Computed values

| formula | symmetry | case | method | remark | result | observed |
|---|---|---|---|---|---|---|
| C2TaW | No. 166 | -4.5% (10-10) biaxial strain, out-of-plane dimension fixed | DFT (PBE) | - | electronic density of states near the Fermi level (within about 0.2 eV) 0.355 states/eV per atom; ⟨vF⟩ 7.661 10⁵ m/s; strain energy 128.4 meV atom⁻¹; mean in-plane stress σ∥ (positive = tensile) -46.67 GPa | - |
| N2OSi2 | No. 36 | +0.5% [001] uniaxial strain | DFT (PBE) | - | lattice constant a 8.959 Å; length of lattice vector b 5.545 Å; lattice parameter c 4.920 Å; ρ 2.722 g/cm^3; mean nearest-neighbour distance 1.678 Å; d_min(O–first shell) 1.639 Å | N2OSi2 (Cmc21): a = 8.871, b = 5.491, c = 4.85 Å (diffraction, on the paper's own axes); unstrained N2OSi2 (sinoite, Cmc21): density = 2.84 g/cm³ (calculated from X-ray cell) |
| Ge2Pd3Pt2Si3 | No. 156 | - | DFT (PBEsol) | - | formation energy -0.23 eV per atom | - |
| GaN | - | - | PBE0@PBE | - | computed bandgap energy 3.61 eV | band gap = 3.45 eV (wurtzite, 298 K) |
| CoCuNi | No. 107 | - | SCAN | doubtful: it includes the strain energy of another functional's geometry | formation energy 0.06 eV per atom | - |
| Ta2WMo2 | Fmmm | +3% biaxial strain in the (001) plane, other dimensions held | EAM (force field) | - | strain energy 48.39 meV atom⁻¹; mean in-plane stress σ∥ (positive = tensile) 14.56 GPa | - |
| In2O4Zn | No. 139 | - | r2SCAN meta-GGA | doubtful: it includes the strain energy of another functional's geometry | formation energy -1.27 eV per atom | - |
| TmCr5In | P63/mmc | - | DFT (PBE) | - | formation energy 0.25 eV per atom | - |